Simulation summary

Q: What does HSE give for Cu2GeSe3 (Cmc21) (-1.5% biaxial strain in the (010) plane)?
A: The calculated minimum direct energy gap is 0.999 eV, the strain energy is 3.625 meV atom⁻¹ and the average of the two in-plane principal stresses (tension taken as positive) is -1.788 GPa.
Experiment gives unstrained Cu2GeSe3 (Imm2) a band gap of 0.8 eV.

Task: estimate the HSE result for a two-dimensional crystal of ScTeCl.
Answer: calculated minimum direct energy gap 2.521 eV

Task: estimate the AK13 result for C6H6N2OTe2 (P21).
Answer: calculated minimum direct energy gap 0.795 eV

Q: What does B1WC give for Mg2SnS4 (I-42m) (+1.2% isotropic strain within the (100) plane)?
A: The calculated minimum direct energy gap is 3.581 eV.
When unstrained Mg2SnS4 (orthorhombic, Pnma) is measured, the band gap is 2.05 eV (approximate).

Task: estimate the DD-r²SCANH result for GaVO4 (Pnc2) (on the lattice of GaNbO4).
Answer: calculated minimum direct energy gap 3.241 eV

Q: What does HSE give for chalcopyrite CdSnAs2 (+1.5% isotropic strain within the (110) plane)?
A: The calculated minimum direct energy gap is 0.190 eV.
In experiments on unstrained CdSnAs2 (I-42d), the band gap is 0.26 eV.

Task: estimate the HSE06@PBE result for LiTaO3 (Fd-3m).
Answer: calculated minimum direct energy gap 4.645 eV
Experimentally, LiTaO3 (R3c) has a smallest direct gap of 4.9 eV (298 K).

Task: estimate the HSE result for Cu3N (Pm-3m) (+1.6% biaxial strain in the (110) plane).
Answer: calculated minimum direct energy gap 1.581 eV
When Cu3N (Pm-3m) is measured, the smallest direct gap is 1.9 eV (direct Tauc gap, N-rich film sputtered in N2+Ar at 5.0 Pa, surface oxidised, transmission).

Task: estimate the LAK result for BeMnS2 (I-42d) (at 4.5 GPa).
Answer: calculated minimum direct energy gap 3.152 eV

Task: estimate the HSE result for CuAlSe2 (R3m).
Answer: calculated minimum direct energy gap 0.227 eV
As measured, CuAlSe2 (chalcopyrite, I-42d) has a band gap of 2.71 eV.

Task: estimate the HSE result for Ca2PbO4 (I4/mmm) (lattice fixed to that of Ca2ZrO4).
Answer: calculated minimum direct energy gap 3.617 eV and reciprocal of the direction-averaged inverse hole effective mass 0.535 m₀

Q: What does HSE give for Cu2InAlO4 (P2/m) (at 3 GPa)?
A: The calculated minimum direct energy gap is 2.750 eV.